Calculated properties

Within AM05, ordered GaP0.8As0.2 (I-4m2, #119) (remark: doubtful: it includes the strain energy of another functional's geometry) is found to have an E_form of -0.4 eV per atom.

Experiment gives SiP (Cmc21) at ambient pressure a band gap of 1.71 eV. SiP (R3m, #160) (at 2 GPa) was studied in r²SCAN+rVV10 (remark: doubtful: the gap is so narrow that the bands may be crossed or inverted), where its calculated Eg (direct) equals 2.097 eV.

Within EAM (force field), MgTi2Pd3 (P4/mmm, #123) (remark: doubtful: it relaxed to a cell whose proportions differ from the given one's by over 8%) is found to have an elastic modulus C44 of 48.83 GPa, a Poisson's ratio from the Hill-averaged bulk and shear moduli of 0.371, a polycrystalline P-wave velocity of 4.588 km s⁻¹, a shear sound speed (polycrystalline) of 2.079 km s⁻¹ and a Debye temperature from elastic constants of 270.6 K.

VPd (P4/mmm, #123) was studied in GGA-PBEsol, where its atomic volume equals 14 A^3/atom.

Within HSE, ordered Mg0.5Hg0.5Te (P3m1, #156) is found to have a min. optical phonon freq. at Γ (imag. as negative) of 20.97 cm^-1.

LiHfPtAl (F-43m, #216) was studied in WC, where its electron band mass equals 1.60 m_e.

Within MACE-MPA-0 (machine-learned potential), Sr2AgAl (Amm2) is found to have a Voigt–Reuss–Hill shear modulus of 12.24 GPa, a VRH Young's modulus of 31.52 GPa, a Poisson's ratio from the Hill-averaged bulk and shear moduli of 0.287, a polycrystalline P-wave velocity of 3.241 km s⁻¹, a shear sound speed (polycrystalline) of 1.771 km s⁻¹ and a Debye temperature from elastic constants of 183.3 K.

Within HSE06+BSE, RbMgAs3O6 (R3, #146) is found to have a binding energy of the first direct exciton of 0.891 eV, an E_opt (first bright exciton) of 4.107 eV and a refractive index at 589 nm including excitonic effects of 1.941.

Within HSE, ordered In0.8Ga0.2As0.2Sb0.8 (R3m, #160) is found to have an atomic volume of 33 A^3/atom.

Within r²SCAN, TiCr2SiC4 (P3m1, #156) is found to have an E_form of 0.1 eV per atom.

NaSc2BiO6 (R3) (at 8 GPa) was studied in HSE, where its min. optical phonon freq. at Γ (imag. as negative) equals 163.1 cm^-1.

LiHTe (Ama2, #40) was studied in r²SCAN+D4, where its hole effective mass (harmonic mean over directions) equals 0.628 m_e.

Experimentally, Cd0.75Hg0.25Te (alloy, F-43m) has an optical gap of 1.15 eV (film, electrodeposited as x = 0.72, annealed at 300 C with Hg loss, optical absorption). Within HSE, ordered Cd0.75Hg0.25Te (R3m, #160) (+0.75% uniaxial strain along [1-100]) is found to have a calculated Eg (direct) of 0.886 eV, an energy difference ΔE with respect to the unstrained lattice of 0.264 meV atom⁻¹ and a tension-positive uniaxial stress of 0.320 GPa.

ordered Ba0.5Sr0.5 (Pm-3m, #221) was studied in PET-OMAD-S (machine-learned potential), where its atomic volume equals 55 A^3/atom.

SiH3Cl (Pmn21, #31) was studied in HSE12s, where its calculated Eg (direct) equals 6.697 eV.

TiNb3Co4Ni2Al2 (Cm, #8) was studied in DFT-LDA (remark: doubtful: it includes the strain energy of another functional's geometry), where its Ti2Co2NiAl–Nb2Co2NiAl mixing energy (Cmmm endmembers as reference) equals 16.65 meV atom⁻¹.

Within DFT-LDA, Pt2Cu5Ni (I4/mmm, #139) (+2% biaxial strain in the (100) plane) (remark: doubtful: the average over energy may be far from the value at the Fermi level itself, and can even change the other way) is found to have a near-Fermi-level density of states (DOS, window half-width ≈ 0.2 eV) of 0.733 states/eV per atom.

Within HSE, Na2HgBr2I2 (P1, #1) is found to have a calculated band-gap energy of 3.5 eV.

Within HSE, Sc2Rh6B (Fm-3m) (on the lattice of Ti2Rh6B) is found to have a calculated band-gap energy of 0.0 eV.

In2GaBSb4 (Pmm2, #25) was studied in PET-OMAD-S (machine-learned potential), where its E_form equals 0.1 eV per atom.

LiCu2Rh3S6 (R-3, #148) was studied in GGA-PBEsol, where its E_form equals -0.5 eV per atom.

Within r²SCAN+D4, Cs2Rb2BeAsP (R3m, #160) is found to have an electron band mass of 0.31 m_e.

MgPt4ZnSb (P4/mmm) was studied in r²SCAN, where its density equals 14.03 g cm⁻³, its average nearest-neighbor distance ⟨dNN⟩ equals 2.710 angstrom, its lattice parameter along the a axis equals 4.004 angstrom, its lattice constant c equals 7.325 angstrom and its Zn-site bond length averaged over the 12 nearest neighbours equals 2.749 angstrom.

BiSbO3 (Pna21) (+1.5% uniaxial strain along [100]) was studied in PBE0-1/3, where its calculated band-gap energy equals 4.7 eV.

Within GGA-PBEsol, KIrS2 (R-3m) (remark: without LO-TO splitting) is found to have a highest phonon wavenumber at q = 0 (without LO–TO splitting) of 343 cm^-1.

Within GGA-PBEsol, ScTaO4 (Cmmm, #65) (remark: without LO-TO splitting) is found to have a highest phonon wavenumber at q = 0 (without LO–TO splitting) of 811 cm^-1.

Within LDA (VWN)+SOC, RhIr (P-3m1) is found to have a near-Fermi-level density of states (DOS, window half-width ≈ 0.2 eV) of 1.426 states/eV per atom and a mean Fermi velocity ⟨vF⟩ of 4.069 10⁵ m/s.

MnNi5 (P-6m2, #187) was studied in DFT-LDA, where its atomic volume equals 10 A^3/atom.

Within GGA-PBEsol, Cu2GeSTe2 (Imm2) (remark: without LO-TO splitting) is found to have a highest phonon wavenumber at q = 0 (without LO–TO splitting) of 303 cm^-1.

BaY (P63/mmc, #194) was studied in r²SCAN+SOC (remark: doubtful), where its mean Fermi velocity ⟨vF⟩ equals 2.310 10⁵ m/s.

Within DD-RSH-CAM+SOC, Mg2Cd2HgTe5 (R3m) (at 1.5 GPa) is found to have a calculated band-gap energy of 1.4 eV.

Within PET-OMat-S (machine-learned potential), HfPt2Ag (I4/mmm, #139) is found to have a min. optical phonon freq. at Γ (imag. as negative) of 108.1 cm^-1.